Simulation summary

MgI2 (#166)
functional: LDA
volume per atom: 32 Å³ per atom
experimental value: MgI2 (P-3m1): volume 34.18 Å³/atom (150 K, diffraction)

TiNbMo2 (#44), uniaxial [100] strain of -0.8%
functional: r2SCAN
volume per atom: 16 Å³ per atom

In3P2As (#156), (0001) plane strained biaxially by +1.5%
functional: SCAN
volume per atom: 27 Å³ per atom

alpha-CsCl (Pm-3m)
functional: PBE
volume per atom: 37 Å³ per atom
experimental value: volume 34.84 Å³/atom (diffraction)

CoTiSn (#194), (10-10) plane strained biaxially by +0.5%
functional: PBE
volume per atom: 16 Å³ per atom
experimental value: unstrained CoTiSn (F-43m): volume 18.08 Å³/atom (diffraction)

Na6Mn2O7 (#7)
functional: PBE+U
volume per atom: 15 Å³ per atom

Ru2CoCu (#47), (001) plane strained biaxially by -3%
functional: MACE-MPA-0 (machine-learned potential)
volume per atom: 12 Å³ per atom

WNbSi2 (R-3m)
functional: PET-OMat-S (machine-learned potential)
volume per atom: 16 Å³ per atom